Formula	Space group	System	experiment	Method	Remark	Calculated band gap [eV]
cubic Ag4 Ca1 Pd1	F4̄3m, cubic	(111)-plane biaxial strain: +1%	-	LDA	-	0.00
monoclinic La1 S1 Se1 Y1	Cm, monoclinic	-	-	HSE	-	0.00
hexagonal Au5 Mn1	P6̄2m, hexagonal	external pressure of 6 GPa	-	HSE	-	0.00
monoclinic Ag5 Ba2 La1 S1 Se5	Cm, monoclinic	(010)-plane biaxial strain: +0.5%	-	GGA-PBEsol	-	1.04
β-Ge₃N₄	-	-	-	CAM-B3LYP	-	6.97
Rb2VMnF6	Fm-3m	-	-	PBEsol+DMFT	-	5.36
monoclinic Ga1 Sn2	C2/m, monoclinic	-	-	HISS	-	0.00
tetragonal Cd1 Li1 Rb1 S2	I4̄m2, tetragonal	-	-	evGW0@r2SCAN	-	3.66
tetragonal Ge2 Mo1 Ta1 V2	P4mm, tetragonal	-	-	LAK	-	0.00
rhombohedral Cd4 Se1 Sn1 Te4	R3m, rhombohedral	-	-	HSE	-	1.10
scheelite-type BaWO₄	-	(001)-plane biaxial strain: -1%	-	GW (G0W0@HSE06)	-	7.54
SrAu5Zn	I-4m2	-	-	LDA	-	0.00
orthorhombic Au2 Pd3 Zr1	Cmmm, orthorhombic	(001)-plane biaxial strain: -2%	-	LDA	-	0.00
cubic F6 Mg1 Ti1	Fm3̄m, cubic	-	-	WC	-	4.69
tetragonal Ag2 Li1 Pd1 Zr8	I4/mmm, tetragonal	[100]–[001] shear strain: +1.5%	-	HSE12	-	0.00
hexagonal Cu3 Pt2 Sr1	P6/mmm, hexagonal	-	-	GGA-PBEsol	-	0.00
rhombohedral C2 In1 K1 O6	R3̄, rhombohedral	-	-	GW (G0W0@HSE06)	-	7.06
trigonal Cd1 S2 Sn1	P3m1, trigonal	using the SnHgS₂ cell parameters	-	HSE	doubtful: it relaxed to a cell whose proportions differ from the given one's by over 8%	0.00
HgIn4As4Se	R3m	-	-	HSE	-	0.27
CaMgSe2	R-3m	-	-	GLLB-SC	-	4.47
InGaBP3	P63mc	-3% biaxial strain in the (0001) plane, other dimensions held	-	r²SCAN	doubtful: the gap is so narrow that the bands may be crossed or inverted	0.09
hexagonal diamond Si	P6₃/mmc, hexagonal	(0001)-plane biaxial strain: +0.75%	unstrained Si (4H, P63/mmc): optical gap = 1.2 eV (single crystal)	CAM-B3LYP	-	3.74
ScRuSi	P-62m	-	ScRuSi (Pnma): band gap = 0 eV (a metal, no gap)	HSE	-	0.00
trigonal Cu2 Ga2 La1 Y1	P3̄m1, trigonal	using the LaYCu₂Si₂ cell parameters	-	r2SCAN+D3(BJ)+SOC	-	0.00
LaFClI	R3m	+1.5% biaxial strain in the (0001) plane, other dimensions held	-	HSE06+D3	-	4.34
GeSi3	P-4m2	at 1.5 GPa	-	WC	-	0.32
tetragonal Ir1 La1 Sc1	P4/nmm, tetragonal	-	-	rSCAN	-	0.00
triclinic As1 Cd1 P3 Sn2 Zn1	P1, triclinic	(001)-plane biaxial strain: +1%	-	HSE	-	1.06
monoclinic Ga1 Ge1 In1 N4 Zn1	Pm, monoclinic	using the ZnInGaSnN₄ cell parameters	-	r²SCAN	doubtful: the gap is so narrow that the bands may be crossed or inverted	0.05
orthorhombic Pb2 Si3 Sn3	Amm2, orthorhombic	external pressure of 3 GPa	-	HSE	-	0.00
rhombohedral C1 Si7 Sn2	R3m, rhombohedral	(0001)-plane biaxial strain: -1.5%	-	r²SCAN	-	0.00
orthorhombic Cs2 S2 Te1	Cmc2₁, orthorhombic	-	-	GGA-PBEsol	-	1.10